Simulation summary

ordered NdGa0.5Al0.5O3 (space group No. 14) was studied in HSE, where its static dielectric constant κ equals 20.
Within HSE, PtN2 (space group Pa-3) is found to have a computed E_g of 2.5 eV.
As measured, SnF2 (P212121) has a volume of 18.11 Å³/atom (diffraction). orthorhombic SnF2 was studied in r²SCAN, where its average volume per atom equals 18 A^3/atom.
Li2NpGe2 (lithium neptunium germanide) (space group No. 139) was studied in r²SCAN, where its average volume per atom equals 19 A^3/atom.
CrZr2VN4 (chromium zirconium vanadium nitride) (space group No. 166) was studied in r²SCAN, where its B_0 equals 245 GPa.
Within r2SCAN+rVV10, a neutral S vacancy (V(S)) in K3Sr16Sm5SbAsS22 (space group No. 8) (remark: 4f moments left out) is found to have a total magnetic moment difference (cell with one vacancy minus perfect cell) of 0.95 μ_B.
Within r²SCAN, La3Y5Al8O24 (space group Pm) is found to have a computed E_g of 5.4 eV.
In34WN36 (indium tungsten nitride) (space group No. 143) was studied in r²SCAN, where its shear modulus G equals 54 GPa and its elastic modulus equals 143 GPa.